Simulation summary

formula	case	method	volume [Å³/atom]	lab value
C14 Laves phase Ru<sub>2</sub>Zr	external pressure of 4.5 GPa	DFT-r2SCAN	16.1	Ru2Zr (P63/mmc) at ambient pressure: volume 16.23 Å³/atom (diffraction)